First-principles data

formula  system  experimental value  theory  volume [Å³ per atom]
pyrite-type HInO2  Pa-3 starting geometry  HInO2 (Pmn21): volume 9.80 Å³/atom (diffraction)  DFT (LDA)  9.2